Computed values

Formula  Space group  expt.  Theory  Mean atomic volume [A^3/atom]
AlCu  P-6m2  AlCu (C2/m): volume = 14.03 Å³/atom (diffraction)  PBEsol  15